First-principles data

| compound | symmetry | method | result | observed |
|---|---|---|---|---|
| TiHf3Se2Te6 | P3m1 | rev-vdW-DF2 | density 7.399 g/cm³; mean distance to the nearest neighbour 2.803 Å; lattice constant a 3.798 Å; lattice constant c 27.07 Å; mean distance from the Ti site to its 6 nearest neighbours 2.734 Å | - |
| stannite Cu2HgSnSe4 | I-42m | r2SCAN | volume 24.7 Å³/atom | volume 24.25 Å³/atom (diffraction) |